{"formula": "SnRhCuS4", "sg": "Imma", "xc": "r2SCAN", "formation energy per atom [eV/atom]": -0.59}
{"formula": "K2Si4O9", "sg": "P-1", "xc": "r2SCAN", "formation energy per atom [eV/atom]": -2.86, "experiment": "formation enthalpy = -4310 kJ/mol (298 K, thermochemical tables)"}
{"formula": "GdCo4B4", "sg": "P42/nmc", "xc": "r2SCAN", "formation energy per atom [eV/atom]": -0.40}
{"formula": "ZnBa2O2I2", "sg": "C2/m", "xc": "HSEsol", "formation energy per atom [eV/atom]": -2.14}
{"formula": "ordered Mg0.5Hg0.5GeP2", "sg": "I-4", "xc": "r2SCAN", "formation energy per atom [eV/atom]": -0.21}
{"formula": "RuTiSr3O7", "sg": "I4mm", "xc": "r²SCAN+U", "formation energy per atom [eV/atom]": -2.86}
{"formula": "Sc2TeO6", "sg": "P321", "xc": "r2SCAN", "formation energy per atom [eV/atom]": -2.70}
{"formula": "Ti8Al", "sg": "I4/mmm", "xc": "r2SCAN", "formation energy per atom [eV/atom]": -0.08}
{"formula": "La4Zn3Bi8", "sg": "I-42m", "xc": "r2SCAN", "formation energy per atom [eV/atom]": -0.70}
{"formula": "GaAl2P3", "sg": "P3m1", "xc": "HSE06", "formation energy per atom [eV/atom]": -0.66}
{"formula": "Ca3CuON2", "sg": "P4/mmm", "xc": "vdW-DF-cx", "formation energy per atom [eV/atom]": -1.40}
{"formula": "Ir2MgY2", "sg": "Immm", "xc": "r2SCAN", "formation energy per atom [eV/atom]": -0.80}